DFT results

Formula, Symmetry, Method, Shear modulus [GPa], Young's modulus [GPa], lab value
Tl₂Mn₃F₈, #65, r²SCAN+U, 25, 67, -
TiMo2AlC2, P63/mmc, r2SCAN, 139, 349, -
BaPdGa₂Ge, #107, r2SCAN, 30, 79, -
La4AgTe3, P2/c, r²SCAN+rVV10, 23, 61, -
SrGa₃Ge, #107, r²SCAN+rVV10, 24, 64, -
Ca4Hg3Sb, I4/mmm, r2SCAN, 23, 59, -
TiTc₂, #139, r2SCAN, 118, 305, -
MgO, Fm-3m, r²SCAN+U, 135, 319, "shear modulus 130.2 GPa (periclase (rocksalt), 298 K, adiabatic), Young's modulus 310 GPa (at room temperature, on a single crystal)"